{"formula": "Sr3Ga2O6", "sg": "R-3c, #167", "xc": "a hybrid's calculation of manganese's light (HSE06 ΔSCF on r²SCAN+U's structure, scaled to measurement)", "energy of Mn²⁺'s emission [eV]": 2.203}